First-principles data

| Compound | Symmetry | Case | Functional | Remark | Result | lab value |
|---|---|---|---|---|---|---|
| Ca₉Sn₃Si₄O₁₆I₈ | P1, No. 1 | - | r2SCAN+rVV10 | - | calculated energy band gap 3.64 eV | - |
| Sn₄Si₂TeSe₂S₅ | P1, No. 1 | - | HSE06, on the structure from r2SCAN+rVV10 | - | ε∞ (HSE06) 8.12 | - |
| gamma-tungstia | - | - | r2SCAN meta-GGA | - | volume 13.4 Å^3/atom | volume = 13.22 Å³/atom (diffraction) |
| Na₄CdTl₃ | P4̄m2, No. 115 | - | r2SCAN meta-GGA | - | rms electron velocity at the Fermi level 7.02 10⁵ m/s; unscreened plasma frequency along a 3.64 eV; plasma energy along the b direction 3.64 eV; plasma frequency along the c axis 3.32 eV | - |
| HfTa₃B₈ | P6/mmm, No. 191 | - | r2SCAN meta-GGA | - | formation energy per atom -0.78 eV atom⁻¹ | - |
| Sn₄Bi₃ (100) | I4̄3d, No. 220 | - | r2SCAN+rVV10 | - | surface energy γ 0.46 J/m2 | - |
| CdTe3 | Cc | - | r2SCAN+rVV10 | - | calculated density 6.36 g/cm^3; energy of cohesion 2.38 eV atom⁻¹ | - |
| PbBi₂Te₄ | C2/c, No. 15 | - | HSE06 hybrid DFT | - | calculated smallest direct gap 1.51 eV | - |
| V2O5 | Pnma | - | r2SCAN+rVV10 | - | volume 12.4 Å^3/atom | V2O5 (Pmmn): volume = 12.91 Å³/atom (diffraction) |
| Ca₄MgRu | F4̄3m, No. 216 | - | r2SCAN meta-GGA | - | shear modulus of elasticity 17 GPa; Young's modulus 43 GPa | - |
| Ba3ZrSnO6 | R-3c | - | r2SCAN with independent particles and HSE06's gap, at long wavelengths | - | Δn(ω→0) in the IPA 0.102; zero-frequency IPA refractive index n(0) 2.18 | - |
| PbHfO₃ (lead hafnium oxide) | R3̄, No. 148 | - | r2SCAN meta-GGA | - | calculated smallest direct gap 4.20 eV | PbHfO3 (perovskite, Pbam): band gap = 3.4 eV (optical measurement) |
| Tl₂S₃ (dithallium trisulfide) | P6₃mc, No. 186 | - | optB86b-vdW | - | magnetic moment per atom 0.00 μ_B/atom | - |
| ScTiNi₂ | P4/mmm, No. 123 | - | phonons alone in r2SCAN, at 300 K | - | electron mean free path λ at 300 K (r2SCAN) 2.5 nm | - |
| KScS₂ | R3̄m, No. 166 | - | r2SCAN+rVV10 | - | calculated density 2.71 g/cm^3; energy relative to the most stable decomposition products -102 meV/atom; energy of cohesion 4.88 eV atom⁻¹ | - |
| ThPt₁₅In₂Sn₂ | P4/mmm, No. 123 | - | r2SCAN meta-GGA | - | formation energy per atom -0.56 eV atom⁻¹ | - |
| MgCo₂O₄ (magnesium cobaltite) | P4₁22, No. 91 | (110) surface plane | r2SCAN meta-GGA | - | VBM depth below vacuum 5.03 eV | - |
| ZnGaSnAs₃ | Cm, No. 8 | - | HSE06 hybrid DFT | - | calculated smallest direct gap 0.81 eV | - |
| Li₅Zr₅Os₄AlSn₅ | I4̄, No. 82 | - | r2SCANh | - | calculated SOC-corrected band gap 0.78 eV; calculated density 9.03 g/cm^3; energy relative to the most stable decomposition products 72 meV/atom | - |
| TaS₃ (tantalum trisulphide) | P2₁/m, No. 11 | - | r2SCAN+rVV10, from the Fermi surface | - | average Drude plasma frequency 5.15 eV | - |
| Ca₂TiNbO₆ | P2₁/c, No. 14 | - | r2SCAN+rVV10 | - | calculated energy band gap 0.00 eV | - |
| SrAl2O4 | C2 | (10-1) surface | r2SCAN meta-GGA | - | surface energy γ 1.56 J/m2 | - |
| Mo₂Re₂N | R3̄m, No. 166 | - | a learned potential, on a structure that the potential relaxed and DFT didn't | - | volume of the MLFF-optimized structure without DFT optimization 12.98 Å^3/atom; MLIP formation energy (MLIP-relaxed structure, no DFT relaxation) -0.140 eV atom⁻¹; MLIP energy above competing phases (MLIP-relaxed structure, no DFT relaxation) 43 meV/atom | - |
| ZnHf₂Zr₃Ta₂O₁₆ | P1, No. 1 | temperature: 300 | HSE06 hybrid DFT | - | HSE06 lattice thermal conductivity κ_lat in the c direction at 300 K from the phonon Boltzmann equation 4.30 W/m·K | - |
| ZnGa₂SnN₄ (230) | Pc, No. 7 | - | r2SCAN meta-GGA | - | surface energy γ 1.70 J/m2 | - |
| AgZn₃ | P6₃/mmc, No. 194 | - | r2SCAN, from the Fermi surface | - | average Drude plasma frequency 8.85 eV | - |
| GeNbTe₃ | P3m1, No. 156 | - | r2SCAN+D4 | - | calculated density 6.46 g/cm^3; energy relative to the most stable decomposition products 80 meV/atom; density of states at the Fermi level 0.48 per eV per atom | - |
| LuTe₂ | P3̄m1, No. 164 | - | rev-vdW-DF2 | - | calculated density 7.39 g/cm^3; energy relative to the most stable decomposition products 162 meV/atom; density of states at the Fermi level 0.76 per eV per atom | - |
| NaZn₂ScO₄ | R3̄m, No. 166 | temperature: 300 | Boltzmann equation in PET-MAD, on a structure that the potential relaxed and DFT didn't | - | wave-like tunneling fraction of κL at 300 K from the Boltzmann transport equation with a machine learning potential 2.21 %; four-phonon scattering rate normalized to the total rate for heat-carrying phonons at 300 K (BTE with MLP force constants) 6.8 %; MFP below which phonons contribute 50% of κ_lat at 300 K (ML potential, BTE) 23.5 nm; κ_lat (a axis, 300 K, MLIP-BTE) 17.02 W/m·K; lattice thermal conductivity along the b axis at 300 K from the Boltzmann transport equation with a machine-learning potential 17.02 W/m·K; κL,c(300 K) from MLIP + phonon BTE 3.72 W/m·K | - |
| CaSiAs₂ | Pna2₁, No. 33 | - | r2SCAN meta-GGA | - | max. k_t² 1.9 %; piezoelectric charge coefficient d33 along the direction of its maximum 6.0 pC/N; highest longitudinal piezoelectric stress constant 0.46 C/m2; largest transverse piezoelectric stress coefficient e31,f of a film clamped in plane 0.30 C/m2; maximum longitudinal piezoelectric voltage coefficient 46.7 mV m/N; maximum piezoelectric energy-harvesting FOM (e31,f)²/(ε_0ε_r) 0.7 GPa | - |
| YTaRu₄Sn₂ | I4₁/amd, No. 141 | temperature: 300 | Boltzmann equation in r2SCAN | without scattering by electrons | avg. lattice thermal conductivity (LTC) at 300 K with the r2SCAN meta-GGA 9.2 W/m·K; lattice contribution to the thermal conductivity along the least conducting axis at 300 K, calculated by solving the BTE with the r²SCAN functional 8.71 W/m·K; κph anisotropy ratio (max/min, 300 K, r2SCAN-BTE) 1.08 | - |
| NaScTi₂O₆ | R3̄, No. 148 | - | PBE0 | - | calculated energy band gap 6.14 eV | - |